We ran PBE+D3(BJ) on WMoTe4 in Pmn21 and found that its volume is 24.3 Å³ per atom.
When tetragonal YNi₂B₂C (yttrium nickel borocarbide) in No. 139 is calculated with PET-MAD-S 1.6 (machine-learned potential), the volume is 10.8 Å³ per atom.
As measured, PdSi (Pnma) has a volume of 14.51 Å³/atom (diffraction). When orthorhombic PdSi (palladium monosilicide) in No. 59 is calculated with PBEsol, the volume is 14.0 Å³ per atom.
When GaP (F-43m) is measured, the volume is 20.24 Å³/atom (diffraction). We ran PBEsol on GaP (gallium phosphide) and found that its volume is 20.1 Å³ per atom.
We ran LDA on orthorhombic zinc silicon nitride and found that its volume is 10.1 Å³ per atom.
When ScGaN2 in R-3m is calculated with PET-OMat-S (machine-learned potential), the volume is 10.7 Å³ per atom.
When orthorhombic tantalum niobium nitride (TaNb₂N₅) in No. 36 is calculated with PBEsol, the volume is 12.7 Å³ per atom.
We ran LDA on Fe3CoB2 in Fmm2 and found that its volume is 8.3 Å³ per atom.
When orthorhombic GeSi₇ in No. 35 is calculated with GFN1-xTB (tight binding), the volume is 23.4 Å³ per atom.
When monoclinic ZrHfBr₄Cl₄ in No. 3 is calculated with PBE+D3(BJ), the volume is 30.0 Å³ per atom.
In the lab, TiO (C2/m) shows a volume of 10.80 Å³/atom (diffraction). When α-titanium monoxide in No. 12 is calculated with CHGNet 0.3.0 (machine-learned potential), the volume is 11.0 Å³ per atom.
We ran PET-MAD-S 1.6 (machine-learned potential) on triclinic Mg₄Si₃GeN₈ in No. 1 and found that its volume is 10.9 Å³ per atom.
We ran PBE on monoclinic scandium gallium aluminum nitride (Sc₄GaAlN₆) in No. 12 and found that its volume is 10.7 Å³ per atom.
When HfZr2N3 in Immm is calculated with r2SCAN, the volume is 11.9 Å³ per atom.
We ran PBE on tetragonal yttrium scandium indium nitride (YScInN₃) in No. 107 and found that its volume is 13.2 Å³ per atom.
When rhombohedral ZnSnO₃ (zinc metastannate) in No. 155 is calculated with MACE-MPA-0 (machine-learned potential), the volume is 11.8 Å³ per atom.
We ran EAM (force field) on rhombohedral CuAl₃ intermetallic in No. 166 and found that its volume is 14.4 Å³ per atom.
We ran PET-OMat-S (machine-learned potential) on monoclinic AlSc₃GaInN₆ in No. 8 and found that its volume is 13.6 Å³ per atom.
We ran r2SCAN+D3(BJ) on triclinic B₄N₂AsP in No. 1 and found that its volume is 10.1 Å³ per atom.
Experiment gives MoO3 (Pnma) a volume of 12.69 Å³/atom (diffraction). We ran PBEsol+U on MoO3 in P4/nmm and found that its volume is 13.9 Å³ per atom.
When tetragonal GeSc₂Te₄ in No. 119 is calculated with CHGNet 0.3.0 (machine-learned potential), the volume is 29.1 Å³ per atom.
When trigonal yttrium lutetium oxide (YLuO₃) in No. 156 is calculated with PBEsol, the volume is 12.9 Å³ per atom.
We ran PBEsol on monoclinic Re₂RbCsN₄F₄ in No. 5 and found that its volume is 17.8 Å³ per atom.
In experiments on In (I4/mmm), the volume is 26.14 Å³/atom (diffraction). When cubic In (indium) in No. 225 is calculated with PBE, the volume is 27.5 Å³ per atom.